| Compound | Space group | Case | Method | Calculated band gap [eV] | observed |
|---|---|---|---|---|---|
| Y3In2Al3N8 | Cm | - | PBE0@PBE | 3.03 | - |
| Pb5S4Se | No. 12 | - | PBE | 0.48 | - |
| moncheite (PtTe2) | - | (10-10) facet, thickness t = 10.5 Å | r²SCAN+SOC | 0.00 | PtTe2 (1T monolayer, P-3m1): band gap = 0.51 eV (monolayer, film, scanning tunneling spectroscopy) |
| (001)-oriented δ-HfN surface | - | thickness t = 13.5 Å | PBEsol+SOC | 0.00 | bulk HfN (Fm-3m): band gap = 0 eV (a metal, no gap) |
| Ni2PSbS2 | P21 | - | revTPSS | 0.00 | - |
| O2PbSn | No. 129 | 2D sheet, 1 ML | r2SCAN | 2.96 | - |
| half-Heusler AsLiZn | - | - | RPBE | 0.48 | band gap = 1.5 eV (direct) |
| (11-20)-oriented MoN2V surface | No. 187 | thickness t = 5.6 Å | r2SCAN | 0.00 | - |
| (110)-oriented Co2FeMn surface | No. 99 | thickness t = 6.9 Å | r2SCAN | 0.00 | - |
| (100)-oriented rutile GeO2 surface | - | thickness t = 6.6 Å | HSE06@PBE | 4.17 | bulk GeO2 (rutile, P42/mnm): band gap = 4.6 eV (single crystal, spectroscopic ellipsometry) |
| (010)-oriented NbV surface | No. 65 | thickness t = 4.6 Å | PBEsol | 0.00 | - |
| Ge6SSe7Sn2 | No. 8 | - | PBE0@PBE | 1.64 | - |
| In2GaAs2Sb | Imm2 | (010) surface, 13.1 Å film | HSE03 | 0.88 | - |
| CSi4 | No. 12 | - | LDA | 0.00 | Si0.8C0.2 (alloy, amorphous): band gap = 2.0 eV (film, plasma-deposited from SiH4 and C2H4) |
| B2CTe | No. 160 | - | rev-vdW-DF2 | 0.00 | - |
| GaS | No. 187 | 2D sheet, 4L | HSE06@PBE | 2.54 | GaS (beta-GaS, hexagonal layered, P63/mmc): band gap = 2.44 eV (few layers, 10.3 nm, spectroscopic imaging ellipsometry) |